Crystal	Symmetry	System	experimental value	Theory	Remark	Result
RuSb	P63/mmc	-	-	r²SCAN+rVV10	-	net magnetic moment 0.00 μB per atom
NaCu2O2	C2/m, no. 12	-	NaCu2O2 (orthorhombic, Pnma): ordered moment 0.56 μB (powder, for Cu, neutron diffraction)	r²SCAN+U	-	largest atomic moment 0.64 μB; magnetisation 0.00 T; lead of parallel spins over the best other order -1 meV per magnetic atom
Mg7VO8	R-3m, no. 166	-	-	r²SCAN+U	-	largest atomic moment 2.16 μB; magnetisation 0.00 T; lead of parallel spins over the best other order -331 meV per magnetic atom
Ga3Al10O17	Cm, no. 8	-	-	r2SCAN meta-GGA	-	net magnetic moment 0.00 μB per atom
Co2PdZn2	P41212	-	-	r²SCAN+DMFT at 600 K with a fixed double counting, paramagnetic	-	paramagnet's gap by DMFT 0.0 eV; largest instantaneous local moment along one axis by DMFT 1.46 μB; paramagnet's largest lasting local moment along one axis by DMFT 0.56 μB
Ta4B3	Cmcm	-	-	r2SCAN meta-GGA	-	density 14.46 g/cm³; energy above competing phases 158 meV/atom; cohesive energy 7.82 eV/atom; states at Fermi level 0.30 per eV per atom
ZrNb3Fe8	P-4m2	double counting: fixed, bands: r2scan, kelvin: 600	-	r²SCAN+DMFT at 600 K with a fixed double counting, paramagnetic	-	paramagnet's gap by DMFT 0.0 eV; paramagnet's largest lasting local moment along one axis by DMFT 0.53 μB; largest instantaneous local moment along one axis by DMFT 1.86 μB
V3Sb2	Pna2_1, no. 33	-	V3Sb2 (Fe3Sn2 type, R-3m): density 7.27 g/cm³ (X-ray density, X-ray diffraction)	r²SCAN+rVV10	-	density 7.21 g/cm³; cohesive energy 4.32 eV/atom; states at Fermi level 0.378 per eV per atom
Y2Fe3Ru	R-3m, no. 166	double counting: fixed, bands: r2scan, kelvin: 600	-	r²SCAN+DMFT at 600 K with a fixed double counting	-	magnetic ions' share of the states at the poorer edge of the gap by DMFT, taken as 0 if there is no gap or a wide band sets it 0.00 %
Ba6Hf3TaMoTcO18	Pm, no. 6	-	-	r2SCAN meta-GGA	-	gain of a spin spiral over the lowest collinear order 4.0 meV per magnetic atom; twist of the spin spiral 171 ° per nm; period of the spin spiral 21 Å; angle from collinear of the spiral's nearest spins that turn 80 °
Bi4O5S	Pbcn	-	-	r²SCAN+rVV10	-	volume 17.9 Å³ per atom
BiScTe3	P6_3mc, no. 186	-	-	r²SCAN+rVV10	-	net magnetic moment 0.00 μB per atom
Mg2NbN3	P-3m1	-	-	r2SCAN meta-GGA	-	net magnetic moment 0.00 μB per atom
Mn4O5(OH)3	P1, no. 1	-	-	r²SCAN+U	-	largest atomic moment 3.33 μB; magnetisation 0.00 T; lead of parallel spins over the best other order -8 meV per magnetic atom
MnV4O5	P6_3/mmc, no. 194	-	-	r²SCAN+U	-	density 5.51 g/cm³; energy above competing phases 81 meV/atom
Zr3Nb2Ge3	P6_3/mcm, no. 193	-	-	r2SCAN meta-GGA	-	lowest plasma frequency of any direction 2.04 eV; highest plasma frequency of any direction 3.37 eV; plasma frequency along a 2.04 eV; plasma frequency along b 2.04 eV; plasma frequency along c 3.37 eV; root-mean-square Fermi velocity 2.89 10⁵ m/s
CrTa2S2	I4/mmm, no. 139	double counting: fixed, bands: pbesol, kelvin: 600	-	PBEsol+DMFT at 600 K with a fixed double counting, paramagnetic	-	paramagnet's gap by DMFT 0.0 eV; mass enhancement by DMFT 1.07; electronic heat capacity coefficient γ by DMFT, per formula unit 6.8 mJ/(mol K²); lasting local moment by DMFT 0.12 μB; largest instantaneous local moment along one axis by DMFT 1.63 μB
Li8AgBi3	P63/mcm	-	-	r²SCAN+rVV10	-	density 5.20 g/cm³; energy above competing phases 25 meV/atom; cohesive energy 2.51 eV/atom
Ag2CrSi	P4/nmm, no. 129	-	-	r2SCAN meta-GGA	the magnetic order is undecided	net magnetic moment 0.11 μB per atom
AuCrF3	P4/nmm, no. 129	-	-	r²SCAN+U	the magnetic order is undecided	largest atomic moment 2.26 μB; magnetisation 0.00 T; size of the spin polarisation at Fermi level 0.00 %; lead of parallel spins over the best other order -1 meV per magnetic atom
Na2SnTe2S	Cmc2_1, no. 36	-	-	r²SCAN+rVV10	-	net magnetic moment 0.00 μB per atom
CoGaAl	R3m, no. 160	-	-	r2SCAN meta-GGA	-	largest atomic moment 0.67 μB; magnetisation 0.14 T; size of the spin polarisation at Fermi level 1 %; lead of parallel spins over the best other order 9 meV per magnetic atom
La2Co4Cu5Ag	Pmmm, no. 47	-	-	r2SCAN meta-GGA	-	shear modulus 38 GPa; Young's modulus 103 GPa
Y5GeSe5	C2/m, no. 12	-	-	r²SCAN+rVV10	-	formation energy -2.02 eV per atom